DFT results

- scheelite-type YVO4 (I41/a): r2SCAN+rVV10 static dielectric constant κ 15.3; vs experiment: YVO4 (I41/amd): static permittivity 11.03 (polycrystal, microwave TE01δ resonator)